First-principles data

At the PBEsol level, RbSiH3 in P21/m shows an elastic Debye temperature of 237.6 K.
At the TASK level, Mn2GeS4 in I-42m (remark: doubtful) shows a hole mass (harmonic mean over directions) of 3.940 m_e.
At the HSE06+D3(BJ) level, H3F2 in P1, no. 1 shows a volume of 13 Å³ per atom.
At the r2SCAN level, Al2GaCu2 in P-3m1, no. 164 shows a resistivity times mean free path, ρλ (along c) of 15.75 10⁻¹⁶ Ω m².
According to PBEsol, CuSrF4 in I4/mcm, no. 140 has a net moment of 0.2 μB per atom.
At the LDA level, HgNa2SiS4 in I-42m, no. 121 shows a mean electron mass of 0.24 electron masses.
According to HSE06+D3, Ca2AsPS6 in R3, no. 146 (-0.5% equibiaxial strain in (0001)) (remark: without LO-TO splitting) has a top optical phonon of 588 cm⁻¹.
At the PET-OMat-S (machine-learned potential) level, Pd2TaHf3 in P4mm, no. 99 shows a shear modulus (Hill average) of 45.49 GPa, a Young's modulus (Hill average) of 123.2 GPa, an elastic constant C11 of 204.7 GPa, an elastic constant C12 of 97.77 GPa, an elastic constant C13 of 127.9 GPa and an elastic constant C33 of 158.9 GPa.
At the PBEsol level, BiAgSTe in R3m, no. 160 (remark: doubtful) shows a mean electronic relative permittivity of 27.47 and a long-wavelength refractive index (mean over directions) of 5.241.
According to PET-OMat-S (machine-learned potential), NiIr3Si2 in P-4m2, no. 115 has a bulk modulus of 225 GPa.
At the r2SCAN level, GaZnY2 in Amm2, no. 38 shows a density of 5.497 g/cm³, a mean distance to the nearest neighbour of 2.864 Å, a lattice constant a of 4.321 Å, a lattice constant b of 3.906 Å, a lattice constant c of 11.20 Å and a mean distance from the Ga site to its 2 nearest neighbours of 2.705 Å.
When unstrained PdNa2C2 (P-3m1) is measured, the smallest direct gap is 2.09 eV (powder, diffuse reflectance). At the HSE12s level, PdNa2C2 in P-3m1, no. 164 (uniaxially strained by -3.6% along [0001]) shows a calculated smallest direct gap of 1.562 eV.
According to HSE06, Ru4Al3Sn in Pmmm (remark: without LO-TO splitting) has a top optical phonon of 342 cm⁻¹.
At the PET-OMAD-S+D3(BJ) (machine-learned potential) level, HfZnO3 in R3c, no. 161 shows a volume of 11 Å³ per atom.
According to r2SCAN, MgSrSi in F-43m, no. 216 has a density of 2.705 g/cm³, a mean distance to the nearest neighbour of 3.033 Å, a mean distance from Mg to its 4 nearest neighbours of 3.033 Å and a mean distance from Sr to its 4 nearest neighbours of 3.033 Å.
According to TASK, GaAl3InCuO8 in R3m, no. 160 has a calculated band gap of 0.6 eV.
At the mBEEF level, cassiterite (stannic oxide) (biaxially strained by -3% in the (110) plane, cell otherwise fixed) shows an energy relative to the unstrained cell of 50.13 meV/atom and a mean in-plane stress, positive in tension of -21.73 GPa.
According to optB88-vdW, AuNaTe in F-43m, no. 216 has a lowest optical phonon at the zone centre (negative if imaginary) of 87.16 cm⁻¹.
At the GLLB-SC level, ordered Mg0.5Zn0.5Se in P3m1, no. 156 shows a mean electron mass of 0.16 electron masses.
At the PBEsol+DMFT level, Mn2CaP2 in P-3m1, no. 164 (+1.5% axial strain along [0001] at fixed cross-section) shows a largest lasting moment of a d shell in the paramagnet of 3.018 μB and a largest instantaneous moment of a d shell of 3.311 μB.
At the HISS level, Nb5W2 in R-3m shows a calculated band gap of 0.0 eV.
At the r2SCAN+SOC level, NbSr2O4 in I4/mmm, no. 139 (uniaxially strained by +1% along [110]) shows a density of states within about 0.2 eV of the Fermi level of 0.419 states/eV per atom, an energy relative to the unstrained cell of 0.619 meV/atom and a uniaxial stress, positive in tension of 1.331 GPa.
At the r2SCAN level, Cs2Li3I5 in C2/m shows a lowest optical phonon at the zone centre (negative if imaginary) of 26.02 cm⁻¹.
At the HSE06 level, MgZrIrRh in F-43m (on the lattice of MgTiIrRh) shows a density of states within about 0.2 eV of the Fermi level of 0.090 states/eV per atom.